First-principles data

Formula & Symmetry & Case & Theory & Remark & Result & experiment \\
\hline
tetragonal RbMgAgTe$_2$ & I$\bar{4}$m2 & - & PBEsol+D3(BJ) & without LO-TO splitting & ω$_{max}$(Γ) 273 1/cm & - \\
rhombohedral BaCoSe$_2$O$_8$ & R$\bar{3}$ & spins parallel & DFT-HSE06 & - & highest spin magnetic moment among all atomic sites 2.728 μ_B & - \\
monoclinic KBiSTe & P2$_1$/m & - & DFT-r2SCAN & - & energy per atom referenced to the R3m-ordered phase with 33% unlike pairs 8.295 meV per atom & - \\
tetragonal AlIrLi$_2$ & I4/mmm & - & LAK & doubtful & N(E) within ~0.2 eV of E$_F$ 0.413 states/eV per atom; average electron speed at the Fermi level 6.469 10⁵ m/s & - \\
cubic MgZr$_3$N$_4$ & Pm$\bar{3}$m & - & DFT-HSE06 & - & Voigt-Reuss-Hill Poisson ratio ν$_{VRH}$ 0.217; v$_L$ (polycrystal) 8.743 km s⁻¹; isotropic aggregate V$_S$ 5.254 km s⁻¹; θ$_D$^el 765.8 K & - \\
Sc2FeCo3 & R-3m & -0.8% biaxial strain in the (0001) plane & DFT-PBEsol & - & magnetization M 0.5 μB/atom & - \\
Rb2KYF6 & Fm-3m & - & DFT-HSE06 & - & calculated minimum direct energy gap 8.148 eV; median photon energy of the optical transitions 18.35 eV & - \\
monoclinic Mg$_2$Sb$_2$O$_7$ & C2/m & - & optB88-vdW & - & cell volume per atom 14 Å³ per atom & - \\
ZrNb3C2P2 & P3m1 & - & DFT-r2SCAN & - & N(E) within ~0.2 eV of E$_F$ 0.246 states/eV per atom & - \\
ScCuP2Se6 & P-31c & - & rev-vdW-DF2 & doubtful: the result may have an error that comes from the set-up or the analysis & electron effective mass m* 1.56 m₀ & - \\
monoclinic C$_{10}$H$_8$N$_2$ & P2$_1$/c & at 3 GPa & HSE06+D3 & - & unit-cell parameter a 3.613 Å; b-axis length 8.996 Å; c-axis length 10.85 Å; density 1.471 g cm⁻³; average nearest-neighbor distance 1.160 Å; shortest N–neighbor distance in the first coordination shell 1.168 Å & C10H8N2 (P21/c): a = 3.975, b = 9.263, c = 11.591 Å (100 K, diffraction, on the paper's own axes) \\
Au3BiSe4 & I-42m & - & DFT-PBEsol & - & N(E) within ~0.2 eV of E$_F$ 0.598 states/eV per atom & - \\
cubic Pd$_7$Au & Fm$\bar{3}$m & - & DFT-r2SCAN & - & Voigt-Reuss-Hill Poisson ratio ν$_{VRH}$ 0.405; v$_L$ (polycrystal) 4.239 km s⁻¹; isotropic aggregate V$_S$ 1.694 km s⁻¹; θ$_D$^el 230.1 K & - \\
tetragonal BaMgIn$_3$ & I$\bar{4}$m2 & at 1 GPa & PET-OMAD-S (machine-learned potential) & - & cell volume per atom 28 Å³ per atom & - \\
hexagonal vanadium monocarbide & P6$_3$/mmc & started as NiAs type & MS1 & - & N(E) within ~0.2 eV of E$_F$ 0.636 states/eV per atom; average electron speed at the Fermi level 3.006 10⁵ m/s & - \\
tetragonal Hf$_2$Ta$_5$ & I4/mmm & - & DFT-PBEsol & - & N(E) within ~0.2 eV of E$_F$ 1.447 states/eV per atom & - \\
trigonal In$_2$Al$_6$As$_7$Bi & P3m1 & - & DFT-r2SCAN & - & cell volume per atom 25 Å³ per atom & - \\
orthorhombic LaNi & Cmcm & -2% biaxial strain in the (001) plane & CHGNet 0.3.0 (machine-learned potential) & - & cell volume per atom 23 Å³ per atom & - \\
Ba2LaSbO6 & Fm-3m & - & LC-ωPBE & - & calculated minimum direct energy gap 11.41 eV & - \\
Cd3S2Se & R3m & - & r2SCAN+SOC & - & cell volume per atom 26 Å³ per atom & - \\
NaLiAuF6 & P-31c & - & DFT-r2SCAN & - & cell volume per atom 13 Å³ per atom & - \\
tetragonal Mn$_2$Ti$_2$CSi$_2$ & I4/mmm & - & DFT-r2SCAN & doubtful & C$_{13}$ 50.30 GPa; C$_{33}$ 268.2 GPa; C$_{44}$ 62.70 GPa; Voigt-Reuss-Hill Poisson ratio ν$_{VRH}$ 0.363; v$_L$ (polycrystal) 6.388 km s⁻¹; isotropic aggregate V$_S$ 2.960 km s⁻¹ & - \\
cubic TiCu$_5$ & F$\bar{4}$3m & - & DFT-PBEsol & - & K$_0$ 162 GPa & - \\
trigonal PdAu$_3$Sn$_6$ & P3m1 & -2.4% biaxial strain in the (0001) plane & DFT-r2SCAN & doubtful: the average over energy may be far from the value at the Fermi level itself, and can even change the other way & N(E) within ~0.2 eV of E$_F$ 0.409 states/eV per atom & - \\